DFT results

DFT-LDA gives fcc cobalt metal a second-order elastic constant C$_{12}$ of 210.0 GPa, a second-order elastic constant C$_{44}$ of 170.7 GPa, a maximum local spin moment of 1.595 μ_B, a Poisson's ratio (Hill) of 0.296, a longitudinal acoustic velocity (polycrystalline average) of 6.618 km s⁻¹ and a S-wave velocity of the polycrystalline material of 3.560 km s⁻¹. When Co (Fm-3m) is measured, the C12 is 160 GPa (298 K), the C44 is 92 GPa (298 K) and the Poisson's ratio is 0.337 (β (fcc), 298 K). When Co (P63/mmc) is measured, the longitudinal speed of sound is 5.73 km/s (298 K) and the transverse speed of sound is 3000 m/s. When Co (cubic close-packed (fcc), nanocrystalline, Fm-3m) is measured, the ordered moment is 1.8 μB (film, 21.6 nm, for Co, 300 K, SQUID magnetometry).
MACE-MPA-0 (machine-learned potential) predicts that ZnB4Pb in Pmmm (remark: doubtful: it relaxed to a cell whose proportions differ from the given one's by over 8%) has an enthalpy of formation of 0.54 eV atom⁻¹.
SCAN predicts that cubic perovskite lead metagermanate (+2% uniaxial strain along [001]) has an elastic strain energy of 3.069 meV per atom and a stress along the uniaxial loading direction (positive for tension) of 4.419 GPa.
DFT (PBE) gives titanium(III) nitride an electronic density of states near the Fermi level (within about 0.2 eV) of 0.426 states/eV per atom, an average v$_F$ of 6.998 10⁵ m/s, an arithmetic mean of the Voigt and Reuss shear moduli of 186.3 GPa, a Young's modulus (Voigt–Reuss–Hill average) of 456.6 GPa, a second-order elastic constant C$_{11}$ of 578.3 GPa and a second-order elastic constant C$_{12}$ of 126.9 GPa. As measured, it has a shear modulus of 210 GPa (polycrystal, 298 K), a Young's modulus of 450 GPa (298 K), a C11 of 625 GPa (cubic) and a C12 of 171 GPa (cubic).